Simulation summary

Ga2BiSb (space group P-4m2) | PBEsol | volume per atom 30.1 Å3/atom
ScAuSe2 (space group R-3m) | r2SCAN | volume per atom 26.2 Å3/atom
Ba2YSbO6 (space group R-3) | SevenNet-l3i5+D3(BJ) (machine-learned potential) | volume per atom 15.2 Å3/atom
KCuC2 (space group P4/mmm) | vdW-DF3-opt2 | volume per atom 21.5 Å3/atom [experimental value: KCuC2 (P42/mmc): volume = 22.92 Å³/atom (diffraction)]
In3GaN4 (space group I-42m), +2% biaxial strain in the (001) plane | PET-MAD-S 1.6 (machine-learned potential) | volume per atom 14.6 Å3/atom
zircon-type ZrSiO4, +4.5% biaxial strain in the (110) plane | SevenNet-l3i5 (machine-learned potential) | volume per atom 11.7 Å3/atom [experimental value: unstrained ZrSiO4 (I41/amd): volume = 10.86 Å³/atom (diffraction)]
Zn4SSeTe2 (space group I-42m) | r2SCAN+D3(BJ)-ATM | volume per atom 24.4 Å3/atom
Mg2Cd3S3Te2 (space group R3m), +1.6% uniaxial strain along [11-20] | PBEsol | volume per atom 27.7 Å3/atom
KAgCdSe2 (space group P2/c) | optB88-vdW | volume per atom 28.0 Å3/atom
HfSiC2 (space group P3m1), +0.5% uniaxial strain along [0001] | PBEsol | volume per atom 13.1 Å3/atom
BeCd5Se2Te4 (space group P3m1) | r2SCAN+D4 | volume per atom 30.6 Å3/atom
Ba4AlGaTe8 (space group Pm) | rev-vdW-DF2 | volume per atom 37.2 Å3/atom
MgCaZn3O5 (space group Imm2) | SOGGA | volume per atom 12.7 Å3/atom
In2Te (space group Cmcm) | MS0 | volume per atom 29.9 Å3/atom
SnBiO2Cl (space group I4mm) | r2SCAN+rVV10 | volume per atom 18.6 Å3/atom
InAl3P2Sb2 (space group Cmm2) | PBEsol | volume per atom 25.7 Å3/atom
CaAuSb (space group P63mc) | PBEsol | volume per atom 23.7 Å3/atom [experimental value: CaAuSb (P63/mmc): volume = 23.85 Å³/atom (diffraction)]
β-WP2, +2% biaxial strain in the (100) plane | HSEsol+SOC | volume per atom 14.7 Å3/atom [experimental value: unstrained WP2 (Cmc21): volume = 14.64 Å³/atom (diffraction)]
Zr2PdAl3 (space group R-3m) | HSE06 | volume per atom 17.3 Å3/atom
MgIn2GeN4 (space group I-42m), -1.5% biaxial strain in the (100) plane | MS1 | volume per atom 13.5 Å3/atom
CrHfAs2 (space group P-3m1) | PET-OMat-S (machine-learned potential) | volume per atom 18.5 Å3/atom
Fr4ZnSb2 (space group R-3m) | HISS+SOC | volume per atom 55.2 Å3/atom
LaTaSe4 (space group Cmc21) | PBEsol | volume per atom 25.1 Å3/atom
MgHg2S3 (space group Immm) | LDA | volume per atom 19.3 Å3/atom
CdZn7S8 (space group P3m1) | r2SCAN+D3(BJ) | volume per atom 19.9 Å3/atom
SrCaAl4O8 (space group Pm) | AM05 | volume per atom 10.8 Å3/atom
Sc3BiSeTe5 (space group Cm), -2% biaxial strain in the (100) plane | vdW-DF2 | volume per atom 33.1 Å3/atom
ZrWN (space group Imma) | BEEF-vdW | volume per atom 13.8 Å3/atom
RuAl5 (space group Pmmm) | r2SCAN+SOC | volume per atom 14.9 Å3/atom
Ba2Cu2Cd2S5 (space group C2/m) | SG4 | volume per atom 21.9 Å3/atom
ScGaAl2N4 (space group Pmm2), +2% biaxial strain in the (001) plane | r2SCAN | volume per atom 11.8 Å3/atom
AgInTe2 (space group P3m1) | MACE-MPA-0 (machine-learned potential) | volume per atom 35.2 Å3/atom [experimental value: AgInTe2 (I-42d): volume = 33.02 Å³/atom (diffraction)]